{"formula": "CaY₂O₄", "sg": "Fd-3m, No. 227", "xc": "a hybrid's calculation of manganese's light (HSE06 ΔSCF on r²SCAN+U's structure, scaled to measurement)", "Mn²⁺ photoluminescence (PL) energy [eV]": 2.543}
{"formula": "Ba₃MoO₆", "sg": "R-3, No. 148", "xc": "HSE06", "calculated energy gap [eV]": 3.78}
{"formula": "La10Sb3Te3", "sg": "P-62m", "xc": "r²SCAN+rVV10", "modulus of rigidity [GPa]": 31, "Young's modulus of elasticity [GPa]": 80}
{"formula": "Sr16RhV7O32", "sg": "P4/mmm", "xc": "a learned potential, harmonic, on a structure that the potential relaxed and DFT didn't", "wavenumber of the lowest-lying q = 0 optical phonon computed with an ML potential (negative for an unstable mode) [cm^-1]": -276, "highest zone-centre mode wavenumber from an ML force field neglecting LO/TO splitting [cm^-1]": 822, "phonon ω_min over cell-doubling q (ML potential, < 0 if imaginary) [cm^-1]": -307, "wavenumber of the largest imaginary mode from a machine-learned force field (written as negative, 0 if absent) [cm^-1]": -307, "highest phonon frequency from a machine-learned interatomic potential [cm^-1]": 835}